DFT results

D1a Ni₄Mo (+1.5% [110] uniaxial strain) was studied in PET-OMat-S (machine-learned potential), where its elastic strain energy equals 1.572 meV atom⁻¹ and its tension-positive uniaxial stress equals 2.939 GPa.
As measured, Al2In3P5 (alloy, P63mc) has a band gap of 2.23 eV (nanostructure, 300 K, photoluminescence). Within GW (G₀W₀@PBEsol), Al₂In₃P₅ in R3m, #160 ((112̄0) biaxial strain, ε = -2%) is found to have a calculated minimum direct band gap of 1.880 eV.
NiAl2B2 in P4/mbm was studied in r²SCAN, where its V/N equals 9.6 Å3/atom.
H₂CdF₄ in C2/m, #12 was studied in SCAN0, where its calculated band gap Eg equals 7.67 eV.